Formula	Space group	Case	Functional	Result	lab value
rutile O₂Ti (110)	-	9.7 Å film	DFT (PBEsol)	ionization potential 7.44 eV	ionisation energy = 7.67 eV (single crystal, (110) face, UPS work function plus XPS valence-band edge)
FeNiPt	P3m1, trigonal	-	EAM (force field)	elastic constant C44 44.55 GPa; Poisson's ratio (Hill average) 0.372; longitudinal speed of sound in a polycrystal 4.066 km/s; transverse speed of sound in a polycrystal 1.836 km/s; elastic Debye temperature 268.2 K	-
ScInO3	C2/m	-	DFT (PBEsol)	mean electron effective mass 0.42 electron masses	-
Ge₃N₄	I4̄3d, cubic	-	MACE-MPA-0 (machine-learned potential)	bulk modulus 180 GPa	Ge3N4 (Fd-3m): bulk modulus = 254 GPa (room-temperature compression curve)
CdPbTe₂	P1, triclinic	neutral Cd-on-Te antisite defect (site 1 of 6), 24-atom cell	DFT (PBEsol)	mean outward shift of the defect site's first shell of neighbours -0.006 Å; largest shift of a host atom 0.245 Å	-
Ru	-	(111) film, about 11 Å thick, with Au for the outermost Ru	DFT (PBE)	density of states within about 0.2 eV of the Fermi level 0.803 states/eV per atom	-
Co2Al3	C2/m	-	DFT (PBEsol)	lattice constant a 8.568 Å; lattice constant b 2.734 Å; lattice constant c 6.454 Å; β of the conventional cell 120.4 °	-
MoC	F-43m	-	DFT (PBE)	density of states within about 0.4 eV of the Fermi level 0.688 states/eV per atom	-
Zr2CoP	P21/m	(010) surface, 3.6 Å film	DFT-LDA	computed band gap 0.00 eV	-
Co₆FeMnNi₆Pt₂	I4̄2m, tetragonal	-	DFT (PBEsol)	density 11.19 g/cm³; mean distance to the nearest neighbour 2.477 Å; lattice constant a 5.025 Å; lattice constant c 14.19 Å; mean distance from Fe to its 12 nearest neighbours 2.480 Å; mean distance from Mn to its 12 nearest neighbours 2.489 Å	-
InI	Cmcm	(001) surface, 11.7 Å film	HSE06@PBE	ionization potential 5.66 eV	-
AsBa₂Br₂K	Amm2, orthorhombic	Ca replacing Ba, 1 in 8	DFT (PBEsol)	computed widest gap near the Fermi level 1.000 eV; computed gap between filled and empty levels 1.000 eV	-